Simulation summary

crystal & symmetry & case & theory & remark & result & expt. \\
\hline
trigonal NbZrVS$_{6}$ & P3m1, no. 156 & - & r2SCAN+rVV10 & - & average DOS within approximately ±0.2 eV of the Fermi level 0.396 states/eV per atom; electron spin polarization in an energy window around E$_{F}$ 41.86 %; largest atomic spin magnetic moment 1.306 μB & - \\
TiNi3 & Pmmn & - & hybrid DFT (HSE06) & - & enthalpy of formation -0.36 eV atom⁻¹ & TiNi3 (P63/mmc): formation enthalpy = -169 kJ/mol (by direct synthesis calorimetry) \\
tetragonal TaRuN & P4/nmm, no. 129 & - & MACE-MPA-0 (machine-learned potential) & doubtful: it relaxed to a cell whose proportions differ from the given one's by over 8% & lowest optical phonon frequency at Γ (imaginary shown as negative) 49.40 1/cm & - \\
cubic Mn$_{6}$FeGaC$_{2}$ & Fm-3m, no. 225 & - & DFT-PBEsol & doubtful & V/N 10.9 Å^3/atom & - \\
monoclinic Cu$_{2}$HgGeSeTe$_{3}$ & Cm, no. 8 & +2.4% biaxial strain parallel to (001) & WC & - & calculated electronic band gap 0.00 eV & - \\
cubic Cu$_{7}$Ag & Fm-3m, no. 225 & - & DFT (LDA) & - & enthalpy of formation 0.07 eV atom⁻¹ & - \\
monoclinic HfZrSi$_{4}$C$_{6}$ & Cm, no. 8 & +2% biaxial strain parallel to (001) & hybrid DFT (HSE06) & - & a 5.677 Å; lattice constant b 10.08 Å; cell parameter along the c axis 5.454 Å; density 5.137 g/cm³; mean nearest-neighbour distance 1.939 Å; shortest Hf–neighbor distance in the first coordination shell 2.117 Å & - \\
AgCu8 & P-31m & - & PET-OMat-S (machine-learned potential) & - & θ$_{D}$ from elastic constants 303.3 K & - \\